Calculations on tetragonal TaTiNb₄Ge₄ in P4/m ((110) in-plane biaxial strain of +2.25%) with DFT (r2SCAN) yield an electronic density of states near the Fermi level (within about 0.2 eV) of 0.508 states/eV per atom, an E_strain of 16.47 meV atom⁻¹ and a mean in-plane stress (negative in compression) of 7.008 GPa. Calculations on trigonal W₃S₅Se in P3m1 with r2SCAN+D3(BJ) yield a cell volume per atom of 18.4 Å³ per atom. Calculations on HfNb3O8 in R-3m (on the lattice of HfZr3O8) with DFT-PBEsol yield an electronic density of states near the Fermi level (within about 0.4 eV) of 0.920 states/eV per atom. Calculations on GeCl4 in C2/c with HSE06+D3 yield a density of 2.200 g/cm^3, a nearest-neighbor distance averaged over all atoms of 2.111 Å, a lattice constant a of 11.87 Å, a cell length b of 5.605 Å, a length of lattice vector c of 10.98 Å and an angle between the a and c axes of the conventional cell of 117.5 deg. With WC, we obtain for hexagonal BaPtO₃ in P6₃/mmc (remark: doubtful) a hole effective mass (harmonic mean over directions) of 1.913 m_e. With PET-OMat-S (machine-learned potential), we obtain for rhombohedral HfCr₃C₂N₂ in R3̄m (remark: not the ground state) a formation energy per atom of -0.35 eV/atom. Calculations on chalcopyrite ZnSiAs2 in I-42d (-1.2% biaxial strain in the (110) plane) with PET-OMat-S+D3(BJ) (machine-learned potential) yield a cell volume per atom of 21.0 Å³ per atom. With hybrid DFT (HSE06), we obtain for BaAl2O4 in P6322 a calculated direct gap E_g,dir of 5.771 eV. In the lab, BaAl2O4 (P63) shows an optical gap of 6.5 eV (roughly, at 10 K, by ultraviolet excitation spectroscopy, on a powder).